Crystal	Symmetry	System	Method	Computed band gap E$_g$ [eV]	measured
tetragonal KAg$_2$SbSe$_4$	I-42m	biaxially strained by -0.5% in the (100) plane	DFT (LDA)	0.00	-
L12 Pt$_3$Sn	-	-	r2SCAN+SOC	0.00	-
rhombohedral SrBiO$_3$	R-3	-	BEEF-vdW	0.55	-
TaVRu2	P4/mmm	-	hybrid DFT (HSE06)	0.00	-
orthorhombic SrCaSn$_2$O$_6$	Imm2	at the lattice parameters of SrPbSn$_2$O$_6$	hybrid DFT (HSE06)	3.35	-
orthorhombic CdHg$_3$S$_3$Te	Pmn2$_1$	-	DFT (r2SCAN)	0.15	-
orthorhombic HfSiGe$_2$O$_8$	Cmmm	-	r2SCAN0	5.49	-
Ta5Si	R-3m	-	OFR2	0.00	-
tetragonal K$_2$CdSnS$_4$	I-42m	-	DFT (PBEsol)	2.16	K2CdSnS4 (monoclinic): band gap 2.2 eV
tetragonal Mg$_2$Sc$_2$Ni	I4/mmm	-	PBEsol+DMFT	0.00	-
orthorhombic CaMgGe	Pnma	at the lattice parameters of CaMgSi	DFT (r2SCAN)	0.19	-
orthorhombic TiRhPtAu	Pmmm	-	hybrid DFT (HSE06)	0.00	-
Mg4Ag5PdSn2	Cm	-	BEEF-vdW	0.00	-
monoclinic CsRbMg$_3$SiAs$_4$	P2	-	DFT (PBEsol)	1.04	-
AlB2N2P	I-4m2	at 20 GPa	DD-r2SCANH	1.95	-
zinc blende MgS	-	-	DD-PBE0	5.34	-
rhombohedral La$_2$Rh$_3$Ge	R-3m	biaxially strained by -3% in the (0001) plane	vdW-DF3-opt2	0.00	-
orthorhombic WPt	Pmma	at the lattice parameters of VPt	TM	0.00	-
monoclinic Mg$_2$Zn$_2$S$_3$O	Cm	-	evGW@r2SCAN	3.54	-
monoclinic Hf$_3$NbAl$_2$	C2/m	-	HSEsol	0.00	-
FeGe2	I4/mcm	+1.6% biaxial strain in the (110) plane	DFT (LDA)	0.00	unstrained FeGe2 (I4/mcm): band gap 0 eV (metallic, no gap)
orthorhombic SrZn$_2$O$_3$	Immm	-	RS-DDH	3.42	-
antiferrodistortive SrTiO$_3$	-	-1% axial strain in the [100] direction	hybrid DFT (HSE06)	3.38	unstrained SrTiO3 (perovskite, I4/mcm): band gap 3.26 eV (single crystal, 3 K, optical absorption)
monoclinic GaAlB$_2$P$_4$	Pm	biaxially strained by -1.6% in the (100) plane	PBE0	1.67	-